First-principles data

| Compound | Symmetry | Case | Theory | Remark | Calculated minimum vertical gap between the valence and conduction bands [eV] | lab value |
|---|---|---|---|---|---|---|
| alpha-SrTa2O6 | - | - | HSE06, corrected for spin-orbit coupling | - | 4.81 | band gap = 4.4 eV (orthorhombic) |
| PrLuSe3 | Cmcm | - | r²SCAN0 | 4f levels left out | 2.51 | - |
| Si2ON2 | Cmc21 | - | DFT (PBEsol) | - | 4.94 | - |
| chalcopyrite CdGeAs2 | I-42d | on the r2SCAN+rVV10 structure | LAK | - | 0.54 | band gap = 0.53 eV (0 K) |
| OsSb2 | Pnnm | structure relaxed at the r²SCAN level | HISS | - | 1.70 | - |
| columbite-type MgNb2O6 | - | - | PBE0 | - | 6.07 | optical gap = 4.2 eV (single crystal, 15 K, optical absorption edge) |
| trirutile MgTa2O6 | - | - | HSEsol | - | 4.50 | band gap = 4.28 eV (absorption edge in optical transmission) |
| spinel CdIn2S4 | - | structure relaxed at the r²SCAN level | an optimally tuned hybrid with spin-orbit coupling | - | 2.58 | smallest direct gap = 2.47 eV (300 K, photovoltaic effect) |
| CdMoTeO6 | P-421m | geometry: r2SCAN-rVV10 | QSGW with the vertex | - | 5.51 | band gap = 3.59 eV (tetragonal) |
| filled skutterudite CeFe4P12 | - | structure relaxed at the r²SCAN level | HSE06 with spin-orbit coupling | - | 1.43 | optical gap = 0.23 eV (filled skutterudite, optical) |
| orthorhombic LaScO3 | Pnma | - | HSEsol | - | 5.85 | band gap = 6.0 eV (onset of optical conductivity) |
| NaB3O5 | P21/c | - | DFT (r2SCAN) | - | 5.97 | - |
| Cs4Ge(P2Se6)2 | Pca21 | - | B3LYP | it relaxed far from the starting structure | 2.74 | - |
| monoclinic Ga2Se3 | - | structure relaxed at the r²SCAN level | G₀W₀@r²SCAN, plus r²SCAN's shift by spin-orbit coupling | - | 2.41 | band gap = 1.98 eV (β, 300 K, electrical) |
| galena (PbS) | Fm-3m | on the r2SCAN+rVV10 structure | HSE06 with spin-orbit coupling | - | 0.30 | smallest direct gap = 0.41 eV (rocksalt, 300 K) |
| m-GaTe | - | geometry: r2SCAN-rVV10 | LAK | - | 1.50 | band gap = 1.66 eV (298 K) |